Task: estimate the LDA result for Au₂Cr in I4/mmm, #139 (uniaxial [001] strain of -1.2%).
Answer: theoretical electronic band gap 0.00 eV

Q: What does PBEsol give for CuAl2-type Sn₂Fe?
A: The total magnetic moment per atom is 0.47 μB per atom.

Task: estimate the LDA result for C₄H₇BrINTe₂ in Cc, #9 (+2% strain along the [001] axis, no transverse cell relaxation) (remark: doubtful: a control may not isolate what it is meant to, or may not be quite as described).
Answer: theoretical electronic band gap 1.76 eV

Q: What does HSE06 give for VAlO₄ in I4₁/amd, #141?
A: The strong optical absorption onset E_onset at 10 μm⁻¹ is 4.734 eV, the spectral reflectance at 589 nm is 12.29 %, the n at 589 nm is 2.080, the extinction coefficient at 589 nm is 0.000, the n at 193 nm is 2.070 and the extinction coefficient at 193 nm is 0.697.

Q: What does r2SCAN+D3(BJ)-ATM give for In₂Ca₆O in Fm3̄m, #225 (biaxially strained by -1% in the (110) plane)?
A: The volume is 26.6 A^3/atom.

Experimentally, unstrained ZnSiP2 (I-42d) has a refractive index of 3.06 (at 900 nm, in the basal plane, 300 K).
Task: estimate the r2SCANh result for ZnSiP₂ in Pna2₁, #33 (uniaxial [100] strain of +1.5%).
Answer: strong optical absorption onset E_onset at 10 μm⁻¹ 3.426 eV, spectral reflectance at 589 nm 27.54 %, n at 589 nm 3.208, extinction coefficient at 589 nm 0.000, n at 193 nm 2.214 and extinction coefficient at 193 nm 2.908

Q: What does vdW-DF2 give for ZnCd₆Te₇ in R3m, #160 (remark: doubtful: it includes the strain energy of another functional's geometry)?
A: The E_f is -0.41 eV atom⁻¹.

Q: What does HSE06 give for scheelite NbLuO₄ in I4₁/a, #88 (remark: doubtful)?
A: The CBM effective mass is 2.15 m_0.

Q: What does MACE-MPA-0 (machine-learned potential) give for AlY₈Sb₃Te₄ in R3̄m, #166?
A: The volume is 29.6 A^3/atom.

Q: What does LAK give for Ge₂H₁₂B₂N₂ in P2₁/c, #14 (remark: doubtful)?
A: The hole effective mass m_h* harmonically averaged over directions is 2.509 m_0.

Q: What does evGW@r2SCAN give for Al₂Cd₃Se₆ in R3, #146?
A: The theoretical electronic band gap is 2.97 eV.

Task: estimate the HSE06 result for Cd2SiO4 in I4/mmm.
Answer: theoretical electronic band gap 2.04 eV

Q: What does r2SCAN give for In₂Ce₂La in Imm2, #44 (uniaxial [100] strain of -0.8%)?
A: The theoretical electronic band gap is 0.00 eV.

Q: What does MS1 give for GaMnZr₂Hf₃Sb₂ in Amm2, #38 (FM spin arrangement)?
A: The total magnetic moment per atom is 0.38 μB per atom.

Q: What does evGW@r2SCAN give for In2Al3N5 in C2/m?
A: The theoretical smallest valence-to-conduction band gap at the same k-point is 3.570 eV.

Q: What does PBEsol give for Pt3Cu2 in R-3m?
A: The elastic stiffness c33 is 350.0 GPa, the elastic stiffness c44 is 51.12 GPa, the Poisson's ratio from the Hill-averaged bulk and shear moduli is 0.349, the v_L (polycrystal) is 4.479 km/s, the aggregate shear-wave velocity V_S is 2.158 km/s and the Θ_D (elastic) is 301.4 K.

Task: estimate the HSE06 result for Co5In2Ni in R3m (+2% biaxial strain in the (10-10) plane, other dimensions held) (remark: doubtful: the cells may be in different spin or electronic states, so their differences needn't come from the stated change).
Answer: D(E) averaged from about 0.2 eV below to about 0.2 eV above E_F 0.199 states/eV per atom, spin polarisation in the vicinity of the Fermi level 11.43 % and maximum local spin moment 2.359 μ_B

Task: estimate the DD-r2SCANH result for C₇H₈S in P2₁, #4 (at p = 4 GPa).
Answer: theoretical electronic band gap 5.76 eV

Experiment gives unstrained Al2CdSe4 (I-4) a band gap of 3.07 eV (single crystal, 85 K, transmittance and reflectance).
Task: estimate the LDA result for defect chalcopyrite Al₂CdSe₄ (biaxially strained by +1.6% in the (001) plane).
Answer: theoretical electronic band gap 1.75 eV

Q: What does SevenNet-0 (machine-learned potential) give for Pt₃Pd₃Zn₂ in Pmmm, #47?
A: The G_VRH is 33.74 GPa, the modulus of elasticity (Hill average) is 95.14 GPa, the Poisson's ratio from the Hill-averaged bulk and shear moduli is 0.410, the v_L (polycrystal) is 3.954 km/s, the aggregate shear-wave velocity V_S is 1.544 km/s and the Θ_D (elastic) is 210.4 K.

Task: estimate the r2SCAN+rVV10 result for Ni₂SSe₂ in R3̄m, #166 (at p = 6 GPa).
Answer: theoretical electronic band gap 0.00 eV

When Sn4Au (η, PtSn4 type, Aea2) is measured, the formation enthalpy is -39.5 kJ/mol.
Q: What does r2SCAN give for eta-Sn₄Au in Ccce, #68 (relaxed from Aea2)?
A: The E_f is 0.03 eV atom⁻¹.

Q: What does PBEsol give for AlTlPo₂ in I4/mcm, #140 (biaxially strained by +1.5% in the (001) plane)?
A: The median optical transition energy is 2.710 eV, the ΔE vs. the undeformed cell is 1.839 meV per atom and the mean biaxial stress (tension positive) is 0.643 GPa.

Q: What does r2SCAN+D3(BJ) give for Pt₃Ti₂S₄Se₆ in P3m1, #156 (at p = 4 GPa)?
A: The dilatation ΔV/V is -8.373 %.